Computed values

With HSE12, we obtain for weberite-type La3NbO7 (Pnma) a calculated direct gap Eg,dir of 4.942 eV. Calculations on CsLaS2 (R-3m) with HSE06@PBE yield a calculated direct gap Eg,dir of 3.597 eV. With DFT-r2SCAN, we obtain for SrZrO3 (strontium zirconate) (Cmcm) (+1.8% shear strain between [100] and [001]) a calculated direct gap Eg,dir of 4.069 eV. Calculations on vacancy-ordered double perovskite cesium platinum iodide (-0.75% biaxial strain in the (111) plane) with HSE06@PBE yield a calculated direct gap Eg,dir of 1.273 eV. Measurements on unstrained Cs2PtI6 (Fm-3m) find an optical gap of 1.3 eV (powder, UV-vis-NIR with integrating sphere). With HSE12, we obtain for ZnGa2S4 (zinc thiogallate) (Fd-3m) a calculated direct gap Eg,dir of 2.848 eV. With HSE06+D3(BJ), we obtain for C34H26 (P-1) (at 1 GPa) a calculated direct gap Eg,dir of 2.532 eV. With DFT-HSE06, we obtain for AgAlS2 (silver aluminum sulfide) (P3m1) (-0.5% uniaxial strain along [11-20]) a calculated direct gap Eg,dir of 2.940 eV, a strain energy per atom of 0.158 meV/atom and an applied uniaxial stress (σ > 0 for tension) of -0.543 GPa. As measured, unstrained AgAlS2 (chalcopyrite, I-42d) has a band gap of 3.13 eV. With DFT (LDA), we obtain for GaBN2 (P3m1) (+1% biaxial strain in the (0001) plane) a calculated direct gap Eg,dir of 3.444 eV. Calculations on a freestanding sheet of ScAlCl6 (+1.5% biaxial strain in its plane) with DFT (LDA) yield a calculated direct gap Eg,dir of 3.645 eV. Calculations on PbSn4Se5 (C2/m) (+2.4% biaxial strain in the (001) plane) with GAM (remark: doubtful: the gap is so narrow that the bands may be crossed or inverted) yield a calculated direct gap Eg,dir of 0.204 eV. Calculations on BiTaO4 (bismuth tantalate) (P2/c) (on the lattice of InTaO4) with DFT-HSE06 yield a calculated direct gap Eg,dir of 3.553 eV. Experiment gives unstrained BiTaO4 (P-1) a band gap of 2.77 eV (powder, UV-visible diffuse reflectance). Calculations on SrPtCl6 (R-3m) (on the lattice of SrPtBr6) with HSE06+D3 yield a calculated direct gap Eg,dir of 3.480 eV. With mBEEF, we obtain for TlICl6 (R-3m) a calculated direct gap Eg,dir of 2.646 eV. Calculations on BN (boron nitride) (P-6m2) (+1% uniaxial strain along [1-100]) with DFT-HSE06 yield a calculated direct gap Eg,dir of 5.814 eV. Experiment gives BN (hexagonal (h-BN), P63/mmc) a smallest direct gap of 6.4 eV (film, 300 K, photocurrent spectroscopy). With DFT-HSE06, we obtain for SnTaO3 (C2) (remark: doubtful: the gap is so narrow that the bands may be crossed or inverted) a calculated direct gap Eg,dir of 0.292 eV. Calculations on chalcopyrite magnesium germanium arsenide (at 0.5 GPa) with DFT-HSE06 yield a calculated direct gap Eg,dir of 1.593 eV and a hole effective mass (harmonic mean over directions) of 0.207 mₑ. Calculations on C2H7N3O2 (P-1) with HSE06+D3 yield a calculated direct gap Eg,dir of 5.227 eV and a hole effective mass (harmonic mean over directions) of 3.556 mₑ. With DFT-HSE06, we obtain for ScGeNO2 (Imma) a calculated direct gap Eg,dir of 2.543 eV and a median optical transition energy E_med of 8.545 eV. With DFT-HSE06, we obtain for alpha-molybdenum trioxide (+2.4% biaxial strain in the (010) plane) a calculated direct gap Eg,dir of 4.475 eV. Experiment gives MoO3 (orthorhombic alpha-MoO3, Pnma) a smallest direct gap of 3.2 eV (nanostructure, diffuse reflectance spectroscopy). Calculations on CdPb4Se5 (I4/mmm) (-1% biaxial strain in the (110) plane) with DD-PBE0 yield a calculated direct gap Eg,dir of 0.772 eV. With DFT-PBEsol, we obtain for MgS2O7 (magnesium pyrosulfate) (P-1) a calculated direct gap Eg,dir of 5.723 eV. With ωB97X, we obtain for C2H12B2N2 (P21/c) (at 6 GPa) a calculated direct gap Eg,dir of 13.15 eV. With DFT (LDA), we obtain for Ti2SSeTe2 (R3m) (remark: doubtful: the gap is so narrow that the bands may be crossed or inverted) a calculated direct gap Eg,dir of 0.497 eV. Calculations on Pb4ZnSe3Te2 (R-3m) with DFT (LDA) (remark: doubtful: the gap is so narrow that the bands may be crossed or inverted) yield a calculated direct gap Eg,dir of 0.331 eV.